Computed values

Calculations on 1T-TiTe2 (P-3m1) with r2SCAN+D4 yield a magnetic moment of 0.00 Bohr magnetons per atom.
With DD-RSH-CAM with spin-orbit coupling, we obtain for Li2PbZrF8 (#82) an offset of the lowest direct gap above the band gap calculated with DD-RSH-CAM of 0.01 eV.
Calculations on silicon (dopant: gallium, concentration: 10^20.02 atoms/cm³, growth temperature: 650 °C) with VASP (PBEsol with hybrid band edges) yield a log10 hole carrier concentration (cm-3) of 20.01, an E_A − E_V of 0.0431 eV, a common logarithm of the solubility per cubic centimeter of 18.74 and a thermodynamic supersaturation of 0.489 eV.
Calculations on Ag3TaSe4 (P-43m) with the study of doping limits (r2SCAN+rVV10, against HSE06's band edges) yield an E_C − E_F at the n-type doping limit of 1.22 eV, a VBM-referenced Fermi energy at the hole-doping limit of 0.05 eV and a doping limit (lesser of n-type and p-type) of 0.05 eV.
Calculations on the CuBe2AlTe4 (110) surface (#121) with r2SCAN+rVV10 yield an IE (semilocal DFT) of 5.08 eV and an EA (semi-local DFT) of 3.31 eV.
With r²SCAN, we obtain for LaPtAgSn2 (#129) a magnetic moment of 0.00 Bohr magnetons per atom.
Calculations on Cu2O grown at 1100 °C (anion share 1) with Na at a doping level of 10^16 cm⁻³ with VASP (PBEsol with hybrid band edges) yield an E_A − E_V of 0.145 eV.
Calculations on LaPtGeSi2 (#129) with r²SCAN yield a volumetric mass density of 8.07 g cm⁻³, a crystal binding energy relative to isolated atoms of 5.32 eV per atom and a D(E_F) of 0.221 per eV per atom.
Calculations on CaLaSi (#194) with r²SCAN yield a mean atomic volume of 26.9 Å3/atom.
Calculations on NiSbAs (#61) with r²SCAN yield a formation energy from the elements of -0.23 eV per atom.
With r2SCAN+rVV10, we obtain for scheelite-type yttrium vanadate (#88) a volumetric mass density of 4.83 g cm⁻³, a formation energy with respect to competing phases of 8 meV atom⁻¹ and a crystal binding energy relative to isolated atoms of 6.77 eV per atom. As measured, YVO4 (I41/amd) has a density of 4.22 g/cm³ (298 K).
With r²SCAN, we obtain for sodium aluminum tetrafluoride (NaAlF4) (#63) a mean atomic volume of 11.8 Å3/atom. When it is measured, the volume is 11.86 Å³/atom (293 K, diffraction).
With r²SCAN, we obtain for LaPt2Si2 (P4/nmm) a volumetric mass density of 10.62 g cm⁻³, a formation energy with respect to competing phases of -83 meV atom⁻¹, a crystal binding energy relative to isolated atoms of 6.11 eV per atom and a D(E_F) of 0.49 per eV per atom.
With r2SCAN+rVV10, we obtain for indium oxide chloride (InOCl) (#129) a formation energy from the elements of -1.54 eV per atom.
With r²SCAN, we obtain for YNiAl2 (#63) a volumetric mass density of 4.72 g cm⁻³, a formation energy with respect to competing phases of -39 meV atom⁻¹, a crystal binding energy relative to isolated atoms of 4.67 eV per atom and a D(E_F) of 0.38 per eV per atom.
Calculations on interstitial H in Y6TeO12 (R-3) with the study of a defect (r2SCAN, against HSE06's band edges, with one trapped carrier's self-interaction removed) yield a mid-gap defect formation energy in the most favourable chemical-potential limit of 0.62 eV.
With r²SCAN, we obtain for Fe2P-type dimanganese phosphide a volumetric mass density of 6.27 g cm⁻³, a formation energy with respect to competing phases of 13 meV atom⁻¹, a crystal binding energy relative to isolated atoms of 3.82 eV per atom and a D(E_F) of 0.48 per eV per atom. Experiment gives it a density of 6.333 g/cm³ (X-ray).
Calculations on Ca4Bi2Te (#122) with r2SCAN+rVV10 yield a calculated E_g of 1.44 eV.
Calculations on VV (q = 0) in zinc-blende SiC with Ge and Sn on the cap and back sites, respectively, and strain components (+0.5%, +0.5%, +0.5%) with r2SCAN hyperfine tensor yield a ¹³C anisotropic hyperfine parameter b (C1 site) of 20.3 MHz.
Calculations on the S–Ga complex in the 10 µm Si layer doped at 2×10¹⁴ cm⁻³ with VASP (PBE, full mesh) yield a VBM-referenced energy of the first level of 0.791 eV, an E_CBM − E(last level) of 0.363 eV and a log10(J_dark) of -17.8 A/cm².
With r2SCAN+rVV10, we obtain for TlPbOF (P4/nmm) a calculated E_g of 2.28 eV.
With our DFT code (PBEsol), we obtain for WS2 monolayer with 2 S removed and 1 Au, 1 P and 1 W added (configuration 218129) an E − E_start of -1.00 eV.
Calculations on Si: the Si(001) surface with 1 B and 3 Ge added, and 1 Si removed, structure 33b23a with our DFT code (PBEsol) yield an E − E_start of -2.14 eV.
Calculations on ThMn2Ge2 (#139) with r²SCAN yield a calculated E_g of 0.00 eV.
Calculations on germanium disulphide (GeS2) (#137) with HSE06 yield a calculated E_g of 2.27 eV. Experimentally, GeS2 (amorphous) has an optical gap of 3.07 eV (298 K, Tauc gap).
With HSE06, we obtain for KHgSbS3 (#15) a calculated E_g of 2.56 eV.
With r²SCAN, we obtain for Pr4Mg4H (#123) a volumetric mass density of 4.58 g cm⁻³ and a D(E_F) of 0.695 per eV per atom.
With r2SCAN+rVV10, we obtain for CsHf3ZrN5 (#160) a formation energy from the elements of -1.74 eV per atom.
Calculations on Ca2CuNiN2 (#47) with r²SCAN yield a volumetric mass density of 4.29 g cm⁻³, a formation energy with respect to competing phases of 2 meV atom⁻¹, a crystal binding energy relative to isolated atoms of 4.42 eV per atom and a D(E_F) of 0.22 per eV per atom.
Calculations on LaCuSn (#194) with r²SCAN yield a volumetric mass density of 7.06 g cm⁻³, a formation energy with respect to competing phases of -50 meV atom⁻¹, a crystal binding energy relative to isolated atoms of 4.36 eV per atom and a D(E_F) of 0.17 per eV per atom.
Calculations on GaP grown at 750 °C (anion share 0) with Be at a doping level of 10^15.6 cm⁻³ with HSE (33% exact exchange) defect energies in mass action (remark: an upper limit) yield a log₁₀ of the charge carried by compensating defects in e per cm³ of 12.
Calculations on Cd2SF2 (#164) with r2SCAN+rVV10 yield a volumetric mass density of 6.21 g cm⁻³, a formation energy with respect to competing phases of 27 meV atom⁻¹ and a crystal binding energy relative to isolated atoms of 3.31 eV per atom.